TbCo2Si2 (I4/mmm): calculated and measured properties

Volume
- calculated, r²SCAN: 14.46 Å³/atom
- calculated, PET-OMat-S (machine-learned potential): 14.74 Å³/atom
- calculated, GGA-PBE: 14.75 Å³/atom
- calculated, HSE: 14.37 Å³/atom
- calculated, GGA-PBEsol: 14.11 Å³/atom
- experiment: 14.82 Å³/atom (diffraction)

Lattice constant c
- calculated, GGA-PBEsol: 9.643 Å
- experiment: 9.766 Å (diffraction)
- experiment: 9.797 Å (ThCr2Si2 type, powder, X-ray diffraction)
- experiment: 9.743 Å (polycrystal, neutron powder diffraction)

Lattice constant a
- calculated, GGA-PBEsol: 3.825 Å
- experiment: 3.901 Å (ThCr2Si2 type, powder, X-ray diffraction)